Calculated properties

Sc3P2Bi in P63/mmc | optB88-vdW (remark: doubtful: the average over energy may be far from the value at the Fermi level itself, and can even change the other way) | density of states N(E) averaged over approximately EF ± 0.4 eV: 0.400 states/eV per atom
CrRu2Rh6 in C2/m, biaxially strained by +2.4% in the (001) plane | HSEsol | density of states N(E) averaged over approximately EF ± 0.2 eV: 0.771 states/eV per atom | strain energy per atom: 28.08 meV atom⁻¹ | average of the two in-plane principal stresses (tension taken as positive): 13.67 GPa
LaAuS2 in Pnnm | r2SCAN (remark: doubtful) | directional harmonic mean hole mass ⟨1/mh*⟩⁻¹: 0.808 m_e
VCd12 in Im-3 | PET-OMat-S (machine-learned potential) | isotropic aggregate VP: 2.696 km/s | isotropic aggregate VS: 1.078 km/s | elastic Debye temperature θD: 128.5 K
SmSc2O4Cl in P4/mmm | r2SCAN | formation enthalpy: -3.3 eV atom⁻¹
Ba2YFe3O8 in P4/mmm, -1.5% biaxial strain in the (100) plane | r2SCAN | net magnetization: 1.0 μB per atom
rock-salt barium monosulfide, biaxially strained by +2.4% in the (111) plane | PBEsol | atomic volume: 33 A^3/atom; vs lab value: unstrained BaS (Fm-3m): volume = 32.58 Å³/atom (diffraction)
AgHSe in Cc | PBEsol | formation enthalpy: 0.0 eV atom⁻¹
AgAl2S4 in P-42m | AM05 | density of states N(E) averaged over approximately EF ± 0.2 eV: 0.587 states/eV per atom
BaLi4Sb2 in R-3m | PET-MAD-S 1.6 (machine-learned potential) | Voigt–Reuss–Hill shear modulus: 22.89 GPa | polycrystalline Young's modulus (Hill): 54.33 GPa | elastic stiffness coefficient c11: 68.61 GPa | elastic stiffness coefficient c12: 11.17 GPa | elastic stiffness coefficient c13: 9.31 GPa | elastic stiffness coefficient c33: 63.51 GPa
L12 TiCo3, uniaxial [111] strain of +2.4% | PBEsol (remark: doubtful) | density of states N(E) averaged over approximately EF ± 0.2 eV: 1.130 states/eV per atom | DOS spin polarization near EF: -74.02 %
Ti3Bi2Sb in Cmcm | r2SCAN | atomic volume: 22 A^3/atom
MnZnS2 in P3m1, spins alternating (10-11) planes | HSE06 | maximum site-projected spin moment: 4.419 Bohr magnetons
NpPd2Si2 in I4/mmm, (110) plane strained biaxially by +3.6%, remaining dimensions unchanged | r2SCAN (remark: not the ground state) | density of states N(E) averaged over approximately EF ± 0.2 eV: 0.733 states/eV per atom | DOS spin polarization near EF: 6.77 % | maximum site-projected spin moment: 3.755 Bohr magnetons | strain energy per atom: 40.63 meV atom⁻¹ | average of the two in-plane principal stresses (tension taken as positive): 9.364 GPa
Cd4ZnO5 in R3m, pressure: 2 GPa | HSE06 | calculated band gap: 1.1 eV; vs lab value: Cd0.8Zn0.2O (alloy, Fm-3m): optical gap = 2.52 eV (film, Optical gap)
hafnium zirconate in P4/nmm | LAK | electron band mass: 1.06 m_e
Co4ZnGa3 in R-3m | optB86b-vdW | density of states N(E) averaged over approximately EF ± 0.2 eV: 0.339 states/eV per atom
CsNaInBi in R3m | r²SCAN+D4 | electron band mass: 0.35 m_e
NbW2S3Te3 in Cm, biaxially strained by +1.2% in the (100) plane | optB88-vdW | density of states N(E) averaged over approximately EF ± 0.2 eV: 0.375 states/eV per atom
Pd7In in I4/mmm, at 7.5 GPa | LDA (VWN) | density of states N(E) averaged over approximately EF ± 0.2 eV: 1.252 states/eV per atom
Ta3WO6 in R3 | HSE06 | calculated band gap: 0.0 eV
B27-titanium monoboride | r2SCAN | d_max from B to its first coordination shell: 1.811 Å
TaMoAuAl5 in Pmm2, biaxially strained by +0.5% in the (100) plane | r2SCAN | unit-cell edge length a: 3.706 Å | cell parameter along the b axis: 3.829 Å | c-axis length: 8.799 Å | D_calc: 8.097 g/cm3 | average nearest-neighbour interatomic distance: 2.669 Å | shortest center-to-vertex distance in the Al coordination polyhedron: 2.664 Å
RbAuSe in Cmcm, biaxially strained by -1% in the (001) plane | PBEsol | strain energy per atom: 0.634 meV atom⁻¹ | average of the two in-plane principal stresses (tension taken as positive): -0.304 GPa
indium monobismuthide in Fm-3m | r2SCAN | D_calc: 8.761 g/cm3 | average nearest-neighbour interatomic distance: 3.131 Å | unit-cell edge length a: 6.261 Å | ⟨dNN⟩ (Bi site, 6-fold coordination): 3.131 Å
SmAuGe in Cmc21, -3% biaxial strain in the (0001) plane, other dimensions held | PBEsol | net magnetization: 0.0 μB per atom
CePd2Al3In5 in Cm, biaxially strained by +1.5% in the (100) plane | PBEsol | net magnetization: 0.1 μB per atom
TlAuS2 in Cmcm, in the unit cell of KAuS2 | HSE06 | average nearest-neighbour interatomic distance: 2.573 Å | ⟨dNN⟩ (Tl site, 8-fold coordination): 3.417 Å
CdMg2ZnS4 in P3m1 | r2SCAN | atomic volume: 23 A^3/atom
IrNi8 in I4/mmm | HSEsol | density of states N(E) averaged over approximately EF ± 0.2 eV: 0.268 states/eV per atom | DOS spin polarization near EF: -23.33 % | maximum site-projected spin moment: 1.037 Bohr magnetons
Mn5Fe2Ni7 in P4/mmm | r2SCAN (remark: doubtful: the cell is unstable against strain in DFT) | elastic stiffness coefficient c11: 159.1 GPa | elastic stiffness coefficient c12: 200.0 GPa | elastic stiffness coefficient c13: 123.3 GPa | elastic stiffness coefficient c33: 205.5 GPa | elastic stiffness coefficient c44: 96.72 GPa
Au2CdSiSe4 in Pmn21 | GW (G0W0 from HSE06) | calculated Eg^dir: 2.230 eV | median photon energy hν for optical transitions: 5.536 eV